Computed values

Crystal & Space group & Case & Theory & Volume [Å³ per atom] & expt. \\
\hline
CsCl-type CoAl & - & under 15 GPa & EAM (force field) & 12.0 & - \\
WMo7N8 & P2/m & +1% uniaxial strain along [100] & PBE & 10.2 & - \\
InGaSb2 & R-3m & - & PBE & 26.7 & - \\
ordered Ge$_{0.5}$Si$_{0.5}$O$_2$ & P2$_1$2$_1$2, No. 18 & +1.2% isotropic strain within the (100) plane & PBEsol & 8.6 & - \\
LuTiAl$_2$O$_6$ & P4/mmm, No. 123 & under 2.5 GPa & PBE & 9.6 & - \\
Ta$_2$N$_2$PBr & Pc, No. 7 & - & PET-OMAD-S (machine-learned potential) & 18.7 & - \\
Ti$_2$NbAlC$_2$ & P3m1, No. 156 & - & SevenNet-0 (machine-learned potential) & 13.1 & - \\
Pd$_3$Bi$_2$AlI$_2$ & I$\bar{4}$m2, No. 119 & under 4.5 GPa & PBE+D3(BJ) & 22.8 & - \\
HfCo$_6$Ge$_3$Si$_3$ & P$\bar{6}$m2, No. 187 & [11$\bar{2}$0] axis strained uniaxially by +0.75% & PBEsol & 12.3 & - \\
SiSH$_2$ & P4/mmm, No. 123 & - & PBE & 12.5 & - \\
sphalerite-type CdTe & - & - & PBEsol & 34.2 & volume = 34.01 Å³/atom (diffraction) \\
ordered MgS$_{0.6}$Se$_{0.4}$ & R3m, No. 160 & - & LDA & 23.8 & - \\
CuSnO2 & P4mm & -2.4% biaxial strain in the (001) plane & r2SCAN+D3(BJ) & 15.5 & - \\
Lu$_3$C$_2$I & P$\bar{3}$m1, No. 164 & - & r²SCAN & 19.3 & - \\
V3Co & Pm-3n & - & MEAM (force field) & 12.9 & - \\
ordered PbGe$_{0.25}$Sn$_{0.75}$ & P2, No. 3 & [001] axis strained uniaxially by -1% & LDA & 33.4 & - \\